Calculated properties

ZrHfGe2 (Pmmm) by DFT (PBE) → mean atomic volume 19.2 Å3/atom
IrPt (P-3m1), 2 + 2 superlattice by DFT (PBEsol) → D_calc 22.03 g cm⁻³, avg. NN distance rNN 2.692 Å, a-axis length 2.722 Å, c lattice constant 9.100 Å, average distance d_avg from Ir to the 12 nearest atoms 2.721 Å, average distance d_avg from Pt to the 12 nearest atoms 2.766 Å
HfZrTi₂Si₂Ge₂ (Pm), 1 + 1 superlattice by DFT (PBE) → density of states within about 0.4 eV of the Fermi energy 0.392 states/eV per atom
BiSbSe₃, two-dimensional (2D) nanosheet, two layers, turned 180°, Se over Sb by HSE06+D3(BJ) (remark: doubtful) → electron affinity (EA) 4.83 eV
WSe₂ (tungsten diselenide), two-dimensional (2D) nanosheet, two layers, turned 180°, Se over a hollow by DFT (PBE) → theoretical band-gap energy 1.48 eV
orthorhombic silicon disulfide (Ibam) by rev-vdW-DF2 → mean atomic volume 24.1 Å3/atom; vs expt.: volume = 24.65 Å³/atom (diffraction)
Ru₄Zn₂SnGe (P4/mmm), 3 + 3 superlattice by optB88-vdW → density of states within about 0.4 eV of the Fermi energy 1.001 states/eV per atom
Ga₂SeS, two-dimensional (2D) nanosheet, two layers, turned 180°, S over a hollow by PBE+D3+SOC (remark: doubtful) → ionization potential 5.41 eV
BaSrTi₂O₆ (BST50) (Pmma), 2 + 2 superlattice by rigid-ion Morse (force field) → mean atomic volume 12.4 Å3/atom
InS, sheet, two layers, turned 180°, S over a hollow by PBE0@PBE → theoretical smallest valence-to-conduction band gap at the same k-point 2.738 eV
InGaAl₂N₄ (P3m1), 1 + 1 superlattice by GW (G0W0 from PBE) → theoretical band-gap energy 2.30 eV
PbI₂ (lead iodide), two-dimensional (2D) nanosheet, two layers, parallel, I over I by PBE+D3(BJ) → a-axis length 4.535 Å, avg. NN distance rNN 3.241 Å, vertical height h between the lowest and highest atoms 11.70 Å, vertical separation of the two layer centers 7.881 Å